Simulation summary

formula	space group	case	functional	remark	result	lab value
LiZrNbCo	Pmm2	-	PBE	-	electronic DOS in a window of about ±0.2 eV centered on the Fermi energy 0.972 states/eV per atom	-
MgLa2Ni2	P4/mbm	+1% biaxial strain parallel to (001)	PBE	doubtful	electronic DOS in a window of about ±0.2 eV centered on the Fermi energy 0.788 states/eV per atom	-
body-centered cubic Sr	-	-	r2SCAN	-	electronic DOS in a window of about ±0.2 eV centered on the Fermi energy 1.618 states/eV per atom; average vF 2.966 10⁵ m/s; VRH shear modulus G 4.16 GPa; modulus of elasticity (Hill average) 11.04 GPa; second-order elastic constant C11 11.46 GPa; second-order elastic constant C12 10.30 GPa	Sr (fcc, Fm-3m): Young's modulus = 15.69 GPa; Sr (α (A1), Fm-3m): shear modulus = 6.03 GPa (298 K)
TaNbCN	Pm	-	PBE	-	electronic DOS in a window of about ±0.2 eV centered on the Fermi energy 0.593 states/eV per atom	-
RuCo3	C2/m	-	PBE	-	electronic DOS in a window of about ±0.2 eV centered on the Fermi energy 1.670 states/eV per atom; average vF 2.412 10⁵ m/s; near-EF spin polarization -18.57 %; maximum spin magnetic moment on a single atom 1.416 μB	-
fcc Co	-	-	PBE	-	electronic DOS in a window of about ±0.2 eV centered on the Fermi energy 1.123 states/eV per atom; average vF 3.810 10⁵ m/s; near-EF spin polarization -73.53 %; maximum spin magnetic moment on a single atom 1.676 μB	Co (cubic close-packed (fcc), nanocrystalline, Fm-3m): ordered moment = 1.8 μB (film, 21.6 nm, for Co, 300 K, SQUID magnetometry)
AgAl3	P4/mmm	-3% biaxial strain parallel to (001)	PBEsol	doubtful	electronic DOS in a window of about ±0.2 eV centered on the Fermi energy 0.340 states/eV per atom; average vF 9.593 10⁵ m/s	-
B2 CoFe	Pm-3m	-3.6% biaxial strain parallel to (001)	PBEsol	-	electronic DOS in a window of about ±0.2 eV centered on the Fermi energy 0.824 states/eV per atom; average vF 3.469 10⁵ m/s; near-EF spin polarization -65.46 %; maximum spin magnetic moment on a single atom 2.621 μB; mean biaxial stress (tension positive) -7.553 GPa	unstrained CoFe (ordered CsCl type, Pm-3m): ordered moment = 3.05 μB (for Fe, approximate)